When B2 IrAl (under an applied pressure of 2.5 GPa) is calculated with GGA-PBE, the cell volume per atom is 13.6 Å³ per atom.
We ran SevenNet-0 (machine-learned potential) on Ni3ZnN (nickel zinc nitride) [No. 221] and found that its cell volume per atom is 10.5 Å³ per atom.
We ran GGA-PBE on In3PAsSb [No. 8] (biaxially strained by +1.2% in the (100) plane) and found that its cell volume per atom is 31.6 Å³ per atom.
We ran PET-OMAD-S+D3(BJ) (machine-learned potential) on lithium thiogallate [No. 29] and found that its cell volume per atom is 19.2 Å³ per atom. Experiment gives LiGaS2 (Pna21) a volume of 20.01 Å³/atom (diffraction).
When ZrP2S6 [No. 43] is calculated with MACE-MPA-0 (machine-learned potential), the cell volume per atom is 28.5 Å³ per atom.
When ScPb2TaO6 [Amm2] is calculated with GGA-PBEsol, the cell volume per atom is 13.6 Å³ per atom.
We ran GGA-PBEsol on CdSnHg2Se4 (cadmium tin mercury selenide) [No. 47] and found that its cell volume per atom is 23.5 Å³ per atom.
We ran PET-OMat-S (machine-learned potential) on MgYAuCd intermetallic [No. 216] and found that its cell volume per atom is 21.8 Å³ per atom.